crystal, space group, case, method, result, measured
LiF, R3m, start: r²SCAN, G0W0 from r2SCAN, least direct gap by G0W0 from r2SCAN 14.68 eV; excess of the least direct gap over the band gap by G0W0 from r2SCAN 0.00 eV, "LiF (NaCl structure, Fm-3m): band gap = 13.6 eV"
WLiN2Cl4, I-4, -, r2SCAN+U+rVV10, energy of formation -0.95 eV/atom, -
Cs2P4O11, C2, -, DFT-r2SCAN, volume 18.4 Å³/atom, -
germanium arsenide (GeAs), C2/m, -, DFT-HSE06, computed least direct gap 1.26 eV, "band gap = 0.8 eV (monoclinic layered, single crystal, 77 K, scanning tunnelling spectroscopy)"
O3-RhNaO2, -, -, DFT-r2SCAN, density 6.10 g/cm³; energy above competing phases -79 meV/atom; cohesive energy 4.40 eV/atom, -
Ni2SiP3, P21, -, DFT-r2SCAN, energy of formation -0.28 eV/atom, -
HgAuSI, Pbcm, -, r2SCAN+rVV10, energy of formation -0.17 eV/atom, -
CaAl2Si2-type Cd2BaAs2, -, -, "r2SCAN+rVV10, from the elastic constants", longitudinal sound speed of a polycrystal 3.87 km/s; shear sound speed of a polycrystal 2.21 km/s; Debye temperature from the elastic constants 242 K, -
CrLaSe2Cl, Cmcm, -, DFT-r2SCAN, density 5.31 g/cm³; energy above competing phases 101 meV/atom; cohesive energy 4.47 eV/atom, -
Al3Tc2, P-3m1, -, DFT-r2SCAN, bulk modulus 151 GPa, -
Al2GaScO6, R3, -, DFT-r2SCAN, net moment 0.00 μB/atom, -
sodium cyanate (NaOCN), Cm, -, DFT-r2SCAN, electronic permittivity by r2SCAN 2.17, -